Simulation summary

1. Fe2CoMn3 in P2/m, on the lattice of Fe2CoPt3: optPBE-vdW net magnetization 2.90 μB per atom
2. RhCo₂Ni in Pmm2, +1.5% biaxial strain in the (001) plane, other dimensions held: LDA net magnetization 1.14 μB per atom
3. KFeO₃ in Pm3̄m, on the lattice of KOsO3: HSE06 net magnetization 0.96 μB per atom
4. Ni2Mo3O8 in P63mc: SOGGA (remark: doubtful: a label or description may not fit the structure that was computed) net magnetization 0.30 μB per atom
5. ScTi₂BiO₆ in I4mm: PBEsol net magnetization 0.13 μB per atom
6. Rb₂CrCl₂Br₂ in I4/mmm, spins alternating (101) planes: MVS net magnetization 0.00 μB per atom
7. NaTlMnH₆ in F4̄3m: TASK (remark: not the ground state) net magnetization 0.33 μB per atom
8. AlB2-type chromium diboride: HSE06 net magnetization 0.77 μB per atom
9. MnCu₂ in Cmcm: AM05 net magnetization 1.26 μB per atom
10. BaIrPtO₆ in P312, +1% biaxial strain in the (0001) plane, other dimensions held: r2SCAN+rVV10 net magnetization 0.33 μB per atom
11. PtCo in R3̄m, on the lattice of PtRu: LDA net magnetization 1.06 μB per atom [measured: unstrained PtCo (P4/mmm): net moment 1.2 μB/atom]
12. VAsSiO in Pmma, on the lattice of CrAsSiO: PBEsol+SOC net magnetization 0.32 μB per atom